Simulation summary

hexagonal delafossite ScCuO2 by HSE06 (remark: doubtful: the step to a band edge, which was taken from another method's bands, may not hold here) → calculated smallest direct gap 3.875 eV; vs lab value: ScCuO2 (3-layer polytype, R-3m): optical gap 3.88 eV (powder, UV-vis absorption spectra)
hexagonal tungsten molybdenum telluride (WMoTe4) [P-6m2] by GW (G0W0 from LDA) → calculated smallest direct gap 1.267 eV
rock-salt BaSe [Fm-3m], P = 0.5 GPa by GW (G0W0 from PBE) → calculated smallest direct gap 3.181 eV; vs lab value: BaSe (NaCl type, Fm-3m) at ambient pressure: smallest direct gap 3.66 eV (single crystal, 2 K, direct gap at X point)
trigonal YScBN3 [P3m1] by r2SCANh (remark: doubtful: the step to a band edge, which was taken from another method's bands, may not hold here) → calculated smallest direct gap 2.381 eV
orthorhombic yttrium lead tantalum oxide (YPb2TaO6) [Amm2], uniaxially strained by +4.5% along [010], zero transverse strain by PBE0 → calculated smallest direct gap 4.766 eV
2H-SnS2 [P-3m1] by HSE06 → calculated smallest direct gap 2.721 eV; vs lab value: smallest direct gap 2.88 eV (optical measurement)
orthorhombic sodium lithium hydride (NaLi3H4) [Pmmm] by LDA → calculated smallest direct gap 3.148 eV
triclinic In4SeS3 [P1], +0.75% equibiaxial strain in (001) by HSE06@PBE → calculated smallest direct gap 2.173 eV
trigonal YAlB2N4 [P3m1] by HSE06@PBE → calculated smallest direct gap 2.507 eV
Al2SeS, atomically thin sheet by LDA → calculated smallest direct gap 2.621 eV
zinc-blende AlP [F-43m], fixed GaP cell by HSE06@PBE → calculated smallest direct gap 3.988 eV; vs lab value: unstrained AlP (zincblende, F-43m): smallest direct gap 3.63 eV (at zone centre, extrapolated to 0 K)
monoclinic Hf2ZrSiO8 [Cm] by PBE → calculated smallest direct gap 3.716 eV
BaPbTi2O6 [Pmm2] by PBE → calculated smallest direct gap 2.103 eV
monoclinic GaAl2BN4 [Pm] by HSE06 → calculated smallest direct gap 4.522 eV
tetragonal indium aluminum nitride (InAlN2) [I-42d] by HSE06@PBE → calculated smallest direct gap 2.493 eV; vs lab value: Al0.5In0.5N (alloy, wurtzite, P63mc): optical gap 2.56 eV (film, sputtered on sapphire, degenerate n-type 10^20-10^21 cm-3, Burstein-Moss shifted)
Ca4As2Se [P-6m2] by revTPSS → calculated smallest direct gap 0.385 eV
tetragonal zirconium titanium oxide (ZrTi3O8) [P-4m2] by GW (G0W0 from PBE) → calculated smallest direct gap 3.825 eV
Ge2PtS3Se3, atomically thin sheet, fixed Sn2PtS3Se3 cell by r2SCAN → calculated smallest direct gap 1.087 eV
monoclinic In2GeSiO7 [Cm], uniaxial strain ε = -1% along [100] by HSE06@PBE → calculated smallest direct gap 4.315 eV
GeSe, atomically thin sheet by r2SCAN → calculated smallest direct gap 1.038 eV
monoclinic copper phosphide (CuP2) [P2_1/c] by LDA → calculated smallest direct gap 0.812 eV
tetragonal H [I4/mmm], uniaxial strain ε = -1.2% along [001] by HSE06 → calculated smallest direct gap 11.22 eV; vs lab value: unstrained H2 (solid, P63/mmc): optical gap 11.1 eV (solid hydrogen, absorption edge, approximate)
monoclinic scandium gallium oxide (ScGa3O6) [Cm], +1% equibiaxial strain in (001) by r2SCAN → calculated smallest direct gap 3.410 eV
Sb2SeTe2, atomically thin sheet, uniaxial ε = -0.5% along the shortest lattice translation by PBE+D3(BJ)+SOC → calculated smallest direct gap 0.645 eV